Calculated properties

Calculations on Co2Pt2Ni3 (C2/m) with PET-OMat-S (machine-learned potential) yield a Hill-averaged shear modulus GH of 88.01 GPa, a VRH-averaged elastic modulus E of 226.0 GPa, a Poisson's ratio (Hill) of 0.284, a polycrystalline longitudinal sound velocity of 4.703 km s⁻¹, a speed of sound (shear waves, polycrystal) of 2.583 km s⁻¹ and an elastic Debye temperature θD of 371.3 K.

With revTPSS, we obtain for Mn6FeGaO2 (Fm-3m, No. 225) a total magnetic moment per atom of 2.22 μ_B/atom.

Calculations on K4AuCuAsP (Cm, No. 8) (at p = 2 GPa) with r²SCAN yield a cell volume per atom of 25.8 A^3/atom.

With PBEsol, we obtain for BaSr3Y2O6 (C2, No. 5) a cell volume per atom of 16.0 A^3/atom.

Calculations on InAl2GaAs2P2 (Cm, No. 8) with LDA (remark: doubtful: it includes the strain energy of another functional's geometry) yield a formation energy from the elements of -0.38 eV per atom.

Calculations on InMnOSe (P4/nmm, No. 129) with PBEsol+DMFT yield a largest long-lived d-shell local moment in the paramagnetic state of 4.604 Bohr magnetons and a max. instantaneous d moment of 4.652 Bohr magnetons.

With SCAN, we obtain for AlB2-type HfB2 a cell volume per atom of 9.8 A^3/atom. In the lab, it shows a volume of 9.90 Å³/atom (diffraction).

With DD-r²SCANH, we obtain for CsPdO6Br (P312) (on the lattice of CsPdO6I) a calculated bandgap energy of 3.21 eV.

Calculations on C2H8N2 (P2_1/c, No. 14) (at p = 1 GPa) with HSE06+D3 yield a cell volume per atom of 6.6 A^3/atom. In the lab, C2H8N2 (P21/c) at ambient pressure shows a volume of 6.70 Å³/atom (296 K, diffraction).

With r²SCAN, we obtain for hexagonal close-packed Lu (ε_[11-20] = +1.5%, uniaxial) a lowest ω_opt(Γ) (< 0 if imaginary) of 68.98 cm^-1.

With CHGNet 0.3.0 (machine-learned potential), we obtain for CeCoGeH (P4/nmm, No. 129) (biaxial ε∥ = -1.6%, (110) plane) (remark: doubtful: it relaxed to a cell whose proportions differ from the given one's by over 8%) a cell volume per atom of 14.3 A^3/atom. Measurements on unstrained CeCoGeH (P4/nmm) find a volume of 15.78 Å³/atom (diffraction).

With r²SCAN+rVV10, we obtain for body-centered cubic Sr (+1.5% biaxial strain parallel to (111), zero out-of-plane strain) a DOS within ~0.2 eV of EF of 1.583 states/eV per atom, a Fermi-surface average of vF of 2.935 10⁵ m/s, a ΔE vs. the undeformed cell of 2.583 meV per atom and a mean in-plane stress (negative in compression) of 0.453 GPa.